{"compound": "NiAlGe", "space_group": "#129", "method": "DFT (r2SCAN)", "volume per atom [Å3/atom]": 14}
{"compound": "AgCuZnSiSe4", "space_group": "#82", "system": "+0.5% biaxial strain in the (100) plane", "method": "HSE12", "volume per atom [Å3/atom]": 23}
{"compound": "CsK2I3", "space_group": "#164", "method": "PBEsol0", "volume per atom [Å3/atom]": 47}
{"compound": "ZnSiS3", "space_group": "#148", "method": "DFT (r2SCAN)", "volume per atom [Å3/atom]": 19}
{"compound": "Sn9C", "space_group": "R3m", "method": "SevenNet-l3i5 (machine-learned potential)", "volume per atom [Å3/atom]": 32}
{"compound": "AsSe2S3F", "space_group": "#1", "method": "r²SCAN+D3(BJ)", "volume per atom [Å3/atom]": 24}
{"compound": "β-InSe", "system": "+0.5% uniaxial strain along [11-20]", "method": "r²SCAN+D4", "volume per atom [Å3/atom]": 30}
{"compound": "Pd2In2Sn", "space_group": "P-3m1", "method": "GAM", "volume per atom [Å3/atom]": 22}
{"compound": "CuPS3", "space_group": "#136", "system": "at 6 GPa", "method": "hybrid DFT (HSE06)", "volume per atom [Å3/atom]": 18}
{"compound": "CdZnIn4O8", "space_group": "R3m", "system": "+1.6% biaxial strain in the (0001) plane", "method": "DFT (PBEsol)", "volume per atom [Å3/atom]": 13}
{"compound": "CdHg4Zn3S8", "space_group": "#156", "method": "PET-OMat-S (machine-learned potential)", "volume per atom [Å3/atom]": 24}
{"compound": "RuAl", "space_group": "P4/mmm", "measured": "RuAl (Pm-3m): volume = 13.39 Å³/atom (diffraction)", "method": "DFT (PBEsol)", "volume per atom [Å3/atom]": 13}
{"compound": "AuAg", "space_group": "#141", "method": "MS1", "volume per atom [Å3/atom]": 17}
{"compound": "BaNbP2O8", "space_group": "C2/m", "method": "hybrid DFT (HSE06)", "volume per atom [Å3/atom]": 15}
{"compound": "In2AlNSb2", "space_group": "#156", "system": "at 4 GPa", "method": "hybrid DFT (HSE06)", "volume per atom [Å3/atom]": 24}
{"compound": "Rb2CdF4", "space_group": "I4/mmm", "method": "DFT (r2SCAN)", "volume per atom [Å3/atom]": 19}
{"compound": "TiCuSi2", "space_group": "#129", "method": "PET-OMat-S (machine-learned potential)", "volume per atom [Å3/atom]": 14}
{"compound": "TiCrNiAl", "space_group": "#216", "method": "AM05", "volume per atom [Å3/atom]": 13}
{"compound": "W5VN6", "space_group": "#187", "method": "hybrid DFT (HSE06)", "volume per atom [Å3/atom]": 10}
{"compound": "Sr5Se4Te", "space_group": "Immm", "system": "+2.4% uniaxial strain along [001]", "method": "DFT (r2SCAN)", "volume per atom [Å3/atom]": 33}
{"compound": "SnGe4", "space_group": "#160", "system": "-1.6% uniaxial strain along [0001]", "method": "PET-OMat-S (machine-learned potential)", "volume per atom [Å3/atom]": 26}
{"compound": "In2AlAs2Sb", "space_group": "#119", "system": "at 1.5 GPa", "method": "DFT (PBEsol)", "volume per atom [Å3/atom]": 28}
{"compound": "CaZnO2", "space_group": "#63", "method": "r²SCAN+rVV10", "volume per atom [Å3/atom]": 12}
{"compound": "NiZrF6", "space_group": "#225", "system": "+1.5% biaxial strain in the (001) plane", "method": "DFT (PBEsol)", "volume per atom [Å3/atom]": 16}